Ti2Cr2N3 [I4/mmm, No. 139] by MACE-MPA-0 (machine-learned potential) => atomic volume 9.7 A^3/atom
Pb3HgTe4 [P4/mmm], at 8 GPa by r²SCAN (remark: doubtful: two programs disagree under PBEsol) => 589 nm refractive index 4.744
BeCd3S2Te2 [R3m] by GGA-PBEsol => ΔEf -0.49 eV/atom
ZnGeIn2O5 [P3m1, No. 156] by SevenNet-0 (machine-learned potential) (remark: doubtful: it includes the strain energy of another functional's geometry) => ΔEf -1.18 eV/atom
Ba4As2S [Fd-3m, No. 227] by r2SCAN-L => atomic volume 43.7 A^3/atom
ScNb4 [C2/m, No. 12] by GAM => electronic density of states near the Fermi level (within about 0.2 eV) 1.415 states/eV per atom
Xe [Im-3m, No. 229] by LDA => atomic volume 50.4 A^3/atom
Co2S [Cmcm, No. 63], applied [001]–[100] shear of +1.5% by r2SCAN+D3(BJ) => average nearest-neighbor distance 2.148 Å, minimum first-shell distance around S 2.141 Å, longest center-to-vertex distance in the S coordination polyhedron 2.161 Å
La2P [I4/mmm] by r²SCAN => atomic volume 27.4 A^3/atom
rocksalt TiC [Fm-3m, No. 225] by LDA => electronic density of states near the Fermi level (within about 0.2 eV) 0.148 states/eV per atom
6H-SiC [P63mc, No. 186] by GFN1-xTB (tight binding) => mh* (harmonic average over directions) 0.886 mₑ; vs expt.: hole mass = 1 m_e (6H, p-type, Hall measurements)
CdZn7S6Se2 [P3m1] by MACE-MPA-0 (machine-learned potential) => elastic tensor component C44 22.94 GPa, ν_VRH 0.312, longitudinal wave speed cL in a polycrystal 4.752 km s⁻¹, transverse acoustic velocity vT in polycrystalline form 2.482 km s⁻¹, Debye temperature (elastic) 296.1 K
LaRh2O6 [P-31m, No. 162] by HSE06 => maximum local spin moment 0.787 Bohr magnetons
HfMo2Si3C6 [P3m1, No. 156] by PET-OMat-S (machine-learned potential) => lowest zone-center optical phonon frequency (negative if imaginary) 39.96 cm^-1
NiPd2CuSn4 [C2/m, No. 12] by GGA-PBEsol => computed energy gap 0.00 eV
LiBa2CuAs2 [P-6m2, No. 187], constrained to the LiBa2CuP2 lattice by HSE06 => average nearest-neighbor distance 2.791 Å, mean distance between the arsenic site and the 3 closest atoms 2.511 Å
gamma′-TaCo3, -1.5% axial strain in the [111] direction by GGA-PBEsol => atomic volume 11.4 A^3/atom; vs expt.: unstrained TaCo3 (Pm-3m): volume = 12.36 Å³/atom (diffraction)
Ca2Sb2O7 [P21] by r²SCAN => ΔEf -2.25 eV/atom
NbSn3S5Se3 [Cm, No. 8] by GGA-PBEsol => atomic volume 23.9 A^3/atom
InAl7As7P [Cm, No. 8], (100)-plane biaxial strain: -3% by HSE06 => computed energy gap 1.67 eV
Sn3Cd3Se5Te [P3m1] by MACE-MPA-0 (machine-learned potential) => atomic volume 26.5 A^3/atom
In2SSe2 [I41md, No. 109], external pressure of 2 GPa by HSE06 => lowest photon energy hν with α ≥ 10 μm⁻¹ 3.608 eV, spectral reflectance at 589 nm 16.91 %, 589 nm refractive index 2.397, optical constant k at λ = 589 nm 0.000, 193 nm refractive index 2.549, optical constant k at λ = 193 nm 1.846
C8H12O4 [P-1, No. 2] by rVV10 (remark: doubtful) => mh* (harmonic average over directions) 2.479 mₑ
TiAs2O6F2 [P-3m1, No. 164] by SevenNet-0+D3(BJ) (machine-learned potential) => lowest zone-center optical phonon frequency (negative if imaginary) -104.0 cm^-1
CaPt2ZnGa [P4/nmm, No. 129] by PET-OMat-S (machine-learned potential) => elastic tensor component C44 31.72 GPa, ν_VRH 0.369, longitudinal wave speed cL in a polycrystal 3.754 km s⁻¹, transverse acoustic velocity vT in polycrystalline form 1.708 km s⁻¹, Debye temperature (elastic) 214.9 K
CsCaClBr2 [Cmcm, No. 63] by GGA-PBEsol => lowest zone-center optical phonon frequency (negative if imaginary) 40.25 cm^-1
SnSi5Ge6 [C222] by GFN1-xTB (tight binding) => electron effective mass m* 0.28 mₑ
RbKMoCl4Br2 [C2, No. 5], -1.2% axial strain in the [001] direction by PBEsol+DMFT => maximum long-time d-shell magnetic moment in the paramagnetic phase 1.874 Bohr magnetons, largest instantaneous d-shell magnetic moment 2.287 Bohr magnetons
Gd2MoO2 [I4/mmm, No. 139], -1% axial strain in the [001] direction by r2SCAN-L => computed energy gap 0.00 eV
MnPt3Se8 [C2/m, No. 12] by rev-vdW-DF2 => computed energy gap 0.00 eV
Sc3CoGa3Ge2 [P-62m, No. 189], -1.5% axial strain in the [1-100] direction by GGA-PBEsol => atomic volume 16.2 A^3/atom
BaAg2TlSe4 [I-42m] by PET-OMAD-S (machine-learned potential) => lowest zone-center optical phonon frequency (negative if imaginary) 22.08 cm^-1